crystal	space group	functional	volume [Å³ per atom]	observed
VPd6Cu2	C2/m, monoclinic	SevenNet-l3i5 (machine-learned potential)	14.4	-
AgAu3In8	P422	LDA	21.0	-
Pt5Al	C2/m, monoclinic	EAM (force field)	15.1	-
TaNi	P4/nmm, tetragonal	vdW-DF2	15.5	-
Ag2TlAlS4	I-4, tetragonal	LDA	22.4	-
MnFe11Pt4Pd2Ni2	I4mm, tetragonal	PBEsol	12.4	-
Ni2AuIn2	P4/mbm, tetragonal	r2SCAN	16.0	-
hexagonal TaSi2	-	mBEEF	14.1	volume 14.47 Å³/atom (diffraction)